ordered CsVTe0.5S0.5Se2 (P1, triclinic); PBEsol; ΔHf -0.82 eV per atom
Li6S2Se (I4/mmm, tetragonal); PBEsol; ΔHf -1.31 eV per atom
LiKSe (P-6m2, hexagonal); RPA@r2SCAN (remark: doubtful: it includes the strain energy of another functional's geometry); ΔHf -1.35 eV per atom
ordered Rb0.5Li0.5I (Cmcm, orthorhombic); r²SCAN; ΔHf -1.68 eV per atom
Pd3Ta (Pmmn, orthorhombic); LDA (remark: doubtful: it includes the strain energy of another functional's geometry); ΔHf -0.50 eV per atom [experimental value: Pd3Ta (I4/mmm): formation enthalpy -144.4 kJ/mol (direct synthesis calorimetry at 1473 K)]
hafnium silicate (I-4m2, tetragonal); LDA (remark: doubtful: it includes the strain energy of another functional's geometry); ΔHf -3.23 eV per atom [experimental value: HfSiO4 (I41/amd): formation enthalpy -2050 kJ/mol (powder, 298 K, drop solution calorimetry)]
CdSbBr (P21/m, monoclinic); LDA; ΔHf -0.51 eV per atom
TiHfSi (P4/nmm, tetragonal); r2SCAN+rVV10; ΔHf -0.79 eV per atom